{"compound": "w-boron nitride", "space_group": "P6_3mc", "method": "GGA-PBEsol", "calculated E_g [eV]": 4.95, "measured": "BN (hexagonal, P63/mmc): band gap 5.9 eV"}
{"compound": "MgLi6Zn", "space_group": "P4/mmm", "method": "LDA (VWN)", "calculated E_g [eV]": 0.00}
{"compound": "ZnO (zinc monoxide)", "system": "+1% [11-20] uniaxial strain", "method": "GGA-PBEsol", "average volume per atom [A^3/atom]": 11.9, "measured": "unstrained ZnO (P63mc): volume 11.90 Å³/atom (293 K, diffraction)"}
{"compound": "ZrTaGe2", "space_group": "Pmm2", "system": "external pressure of 5 GPa", "method": "GGA-PBE", "average volume per atom [A^3/atom]": 17.8}
{"compound": "CsKMnO3", "space_group": "Cmcm", "method": "PBE+U", "net magnetization [μ_B/atom]": 0.00}
{"compound": "Ni2Cu3Al3", "space_group": "P4mm", "system": "at 15 GPa", "method": "PET-OMat-S (machine-learned potential)", "average volume per atom [A^3/atom]": 11.5}
{"compound": "SnGe", "space_group": "P6_3mc", "method": "SevenNet-0 (machine-learned potential)", "Voigt–Reuss–Hill shear modulus [GPa]": 11.98, "isotropic Young's modulus in the Voigt–Reuss–Hill (VRH) scheme [GPa]": 32.76, "elastic tensor component C11 [GPa]": 57.23, "elastic tensor component C12 [GPa]": 32.67, "elastic tensor component C13 [GPa]": 32.97, "elastic tensor component C33 [GPa]": 58.57}
{"compound": "CdHg5Te6", "space_group": "P1", "method": "r²SCAN", "E_f [eV/atom]": -0.21}
{"compound": "Zn6S5Se", "space_group": "P3m1", "system": "+1.5% (0001) biaxial strain", "method": "PET-OMat-S (machine-learned potential)", "average volume per atom [A^3/atom]": 21.2}
{"compound": "α-quartz silicon(IV) oxide", "system": "-2.4% [0001] uniaxial strain", "method": "PBE+D3", "average volume per atom [A^3/atom]": 12.4, "measured": "unstrained SiO2 (P3221): volume 12.55 Å³/atom (diffraction)"}
{"compound": "Na2MnTlF7", "space_group": "Ima2", "method": "PBE+U", "largest on-site spin moment [μ_B]": 4.630}
{"compound": "Sc2Ni2N3Br3", "space_group": "P-6m2", "method": "PET-OMat-S (machine-learned potential)", "remark": "without LO-TO splitting", "top zone-centre optical mode [cm^-1]": 425}
{"compound": "WMoS2Se2", "space_group": "R3m", "method": "r²SCAN+rVV10", "remark": "doubtful: it includes the strain energy of another functional's geometry", "E_f [eV/atom]": -0.83}
{"compound": "TaWC2", "space_group": "P4/mmm", "system": "-0.75% (001) biaxial strain", "method": "PET-OMAD-S (machine-learned potential)", "average volume per atom [A^3/atom]": 10.5}
{"compound": "B2 PdAl", "space_group": "Pm-3m", "system": "+1% (110) biaxial strain", "method": "GGA-PBEsol", "DOS within ~0.2 eV of E_F [states/eV per atom]": 0.317, "average band velocity magnitude at E_F [10⁵ m/s]": 10.42, "total energy per atom referenced to zero strain [meV atom⁻¹]": 2.262, "direction-averaged in-plane stress σ_ip (positive for tension) [GPa]": 2.653}
{"compound": "In8Te2Se5S", "system": "2D slab, +3% in-plane uniaxial strain perpendicular to the shortest lattice vector", "method": "GGA-PBEsol", "directionally averaged hole effective mass (harmonic mean) [m0]": 0.265, "total energy per atom referenced to zero strain [meV atom⁻¹]": 4.549, "uniaxial membrane stress (negative in compression) [N/m]": 1.387}
{"compound": "SrCaRu2O6", "space_group": "Imm2", "system": "-1% [100] uniaxial strain", "method": "SevenNet-l3i5 (machine-learned potential)", "average volume per atom [A^3/atom]": 12.2}
{"compound": "K2PtC2", "space_group": "P-3m1", "system": "+2% [11-20] uniaxial strain", "method": "r²SCAN", "total energy per atom referenced to zero strain [meV atom⁻¹]": 0.853, "tension-positive uniaxial stress [GPa]": 0.576}
{"compound": "Mn6RuPtN2", "space_group": "P4/mmm", "method": "GGA-PBEsol", "remark": "doubtful", "E_f [eV/atom]": -0.30}
{"compound": "Ga5AlPAs5", "space_group": "P3m1", "system": "+1.5% [1-100] uniaxial strain", "method": "HSE06@PBE", "calculated minimum vertical band gap [eV]": 1.081}
{"compound": "CsCd4P3", "space_group": "R-3m", "method": "PET-OMat-S (machine-learned potential)", "incompressibility [GPa]": 36}
{"compound": "ReTiMo2Te8", "space_group": "Pmm2", "method": "GGA-PBEsol", "net magnetization [μ_B/atom]": 0.00}
{"compound": "AuAlO2", "space_group": "R-3m", "method": "r²SCAN", "E_f [eV/atom]": -2.13}
{"compound": "TiSiC2", "space_group": "P3m1", "method": "GGA-PBE", "Debye temperature from elastic constants [K]": 707.3}
{"compound": "MnC2N2S2", "system": "sheet", "method": "r²SCAN+rVV10", "net magnetization [μ_B/atom]": 0.14}
{"compound": "copper(II) aluminate spinel", "method": "GGA-PBE", "Voigt–Reuss–Hill shear modulus [GPa]": 42.18, "isotropic Young's modulus in the Voigt–Reuss–Hill (VRH) scheme [GPa]": 117.6, "elastic tensor component C11 [GPa]": 210.7, "elastic tensor component C12 [GPa]": 170.8, "elastic tensor component C44 [GPa]": 69.22, "largest on-site spin moment [μ_B]": 0.632}
{"compound": "C2Si3O10", "space_group": "C2", "method": "MACE-MPA-0 (machine-learned potential)", "wavenumber of the lowest-lying optical phonon at the Brillouin zone centre (negative if imaginary) [cm^-1]": 61.30}
{"compound": "LaLuSc2O6", "space_group": "I-42m", "method": "LDA", "calculated minimum vertical band gap [eV]": 3.358}
{"compound": "InAl3N4", "space_group": "P3m1", "system": "-0.5% (0001) biaxial strain", "method": "MACE-MPA-0 (machine-learned potential)", "average volume per atom [A^3/atom]": 11.8}
{"compound": "Na6ZnGa2", "space_group": "R-3m", "method": "PET-MAD-S 1.6 (machine-learned potential)", "E_f [eV/atom]": -0.05}
{"compound": "Ti4CN3", "space_group": "R-3m", "system": "biaxially strained by +1.5% in the (0001) plane, cell otherwise fixed", "method": "PET-OMAD-S (machine-learned potential)", "total energy per atom referenced to zero strain [meV atom⁻¹]": 8.144, "direction-averaged in-plane stress σ_ip (positive for tension) [GPa]": 8.783}
{"compound": "K2TaNbO6", "space_group": "P4/mmm", "system": "-1% (001) biaxial strain", "method": "GGA-PBE", "total energy per atom referenced to zero strain [meV atom⁻¹]": 3.593, "direction-averaged in-plane stress σ_ip (positive for tension) [GPa]": -4.693}